Computed values

compound; space group; case; theory; remark; result; experiment
HAlO2; Pa-3; -; r2SCAN meta-GGA; -; average volume per atom 6.7 Å3/atom; HAlO2 (Pnma): volume 7.38 Å³/atom (diffraction)
SnGeSi4; P3m1; -; HSE06 hybrid DFT; doubtful: the step to a band edge, which was taken from another method's bands, may not hold here; calculated band-gap energy 0.76 eV; -
ordered MgS0.5Se0.5; R3m; -; SevenNet-0 (machine-learned potential); -; average volume per atom 25.0 Å3/atom; -
VNF; Cmmm; -; DFT (PBEsol); not the ground state; "D_calc 4.448 g/cm3; average nearest-neighbor distance 1.917 Å; a 6.267 Å; length of lattice vector b 6.962 Å; c-axis lattice parameter 2.873 Å; mean distance between the vanadium site and the 6 closest atoms 1.966 Å"; -
zinc blende Si0.5Ge0.5; -; (110) biaxial strain, ε = +2.4%; DFT (PBEsol); -; average volume per atom 22.0 Å3/atom; -
Ta2W2Mo; I4mm; +3% biaxial strain in the (001) plane; PET-OMat-S (machine-learned potential); -; average volume per atom 17.4 Å3/atom; -
vanadium silicide (VSi2); I4/mmm; -; DFT (PBE); -; "mean density of states in a window of roughly ±0.2 eV centred on EF 0.402 states/eV per atom; ⟨vF⟩ 5.056 10⁵ m/s"; -
vanadium aluminum fluoride (VAl2F9); Cmcm; -; PBE+U; -; "a 7.108 Å; length of lattice vector b 12.59 Å; c-axis lattice parameter 7.389 Å"; -
Pt; -; -; DFT (PBEsol); -; "elastic tensor component C44 76.56 GPa; isotropic Poisson ratio (VRH) 0.395; aggregate compressional wave velocity VP 4.184 km/s; transverse elastic wave velocity in the polycrystal 1.746 km/s; elastic-constant Debye temperature TD 238.3 K"; C44 76.5 GPa (fcc), Poisson's ratio 0.39 (fcc, 293 K), longitudinal speed of sound 3988 m/s (polycrystal, 293 K), transverse speed of sound 1.67 km/s (polycrystal, 293 K), Debye temperature 233 K (calorimetric, low temperature)
Cd3Hg3S4Se2; Cm; -0.8% uniaxial strain along [100]; SevenNet-0 (machine-learned potential); -; average volume per atom 27.8 Å3/atom; -
SnCl4; P2/c; +2.4% biaxial strain in the (001) plane; r2SCAN+D3(BJ); -; "a 6.458 Å; length of lattice vector b 7.365 Å; c-axis lattice parameter 6.161 Å; D_calc 3.139 g/cm3; average nearest-neighbor distance 2.396 Å; shortest bond length from Cl to its first coordination sphere 2.322 Å"; -
MoSiC2; P3m1; (0001) biaxial strain, ε = -1.5%; r2SCAN meta-GGA; -; "mean density of states in a window of roughly ±0.2 eV centred on EF 0.419 states/eV per atom; elastic strain energy 7.003 meV atom⁻¹; direction-averaged in-plane stress σip (positive for tension) -6.599 GPa"; -
ordered AlSe0.5S0.5; P-6m2; (0001) biaxial strain, ε = +4.5%; PBE+D3(BJ); doubtful: the result may have an error that comes from the set-up or the analysis; CBM effective mass 0.69 m_0; -
intermetallic Pd3Pt; Pm-3m; fixed Fe3Pt cell; SevenNet-l3i5 (machine-learned potential); -; "Voigt–Reuss–Hill shear modulus 110.3 GPa; Young's modulus (Voigt–Reuss–Hill average) 304.7 GPa; elastic tensor component C11 493.2 GPa; elastic tensor component C12 396.3 GPa; elastic tensor component C44 189.3 GPa; isotropic Poisson ratio (VRH) 0.382"; -
indium lithium oxide (InLiO); P4/mmm; -; r2SCAN meta-GGA; -; mean density of states in a window of roughly ±0.2 eV centred on EF 0.129 states/eV per atom; -
hafnium tungsten nitride (HfWN2); P-6m2; -; LDA (VWN); -; "mean density of states in a window of roughly ±0.2 eV centred on EF 0.176 states/eV per atom; ⟨vF⟩ 2.826 10⁵ m/s"; -